DFT results

compound, symmetry, case, experiment, theory, result
ZrSnSe4, Cmmm, -, -, LAK, density of states within about 0.2 eV of the Fermi level 0.114 states/eV per atom
BiFeO3 (BFO), R3m, under an applied pressure of 4 GPa, "BiFeO3 (R3c) at ambient pressure: volume = 12.36 Å³/atom (296 K, diffraction)", PBEsol, volume 11.2 Å³/atom
HfTi2SiO8, C2/m, "(001) biaxial strain, ε = +1%", -, MACE-MPA-0 (machine-learned potential), volume 10.5 Å³/atom
Zn5SSe3Te, Imm2, "(001) biaxial strain, ε = -1.5%", -, PBEsol, lattice constant a 3.958 Å; lattice constant b 3.959 Å; lattice constant c 28.72 Å; density 5.338 g/cm³; mean distance to the nearest neighbour 2.425 Å; shortest distance from Se to its first shell of neighbours 2.435 Å